C₁₆H₁₀ZnN₄S₄ (C2, no. 5) / r2SCAN+D3(BJ) / hole mass (harmonic mean over directions) 4.083 m_e
CdSn₃O₄ (I4mm, no. 107) / MACE-MPA-0+D3(BJ) (machine-learned potential) / formation energy -1.35 eV/atom
ZnHF (Pmn2₁, no. 31) / WC / electron effective mass 0.32 m_e
CAuClSe (Cmcm) / r2SCAN+D3(BJ) / calculated smallest direct gap 2.006 eV
Mg2Cd2S3Se (Pmm2) / hybrid DFT (HSE06) / calculated smallest direct gap 2.918 eV / median energy of the optical transitions 7.371 eV
Hf₂ZrSe₃Te₃ (P3m1, no. 156), lattice fixed to that of Hf₂TiSe₃Te₃ / rev-vdW-DF2 / density of states within about 0.2 eV of the Fermi level 0.277 states/eV per atom
C₁₄H₂₄CoN₂O₁₅P₄ (C2/c, no. 15) / r2SCAN+rVV10 / volume 9.3 Å³/atom [lab value: volume = 9.67 Å³/atom (293 K, diffraction)]
Pd₂TeSe₃ (Pc, no. 7), -0.75% biaxial strain parallel to (010) / vdW-DF2 / density of states within about 0.4 eV of the Fermi level 0.579 states/eV per atom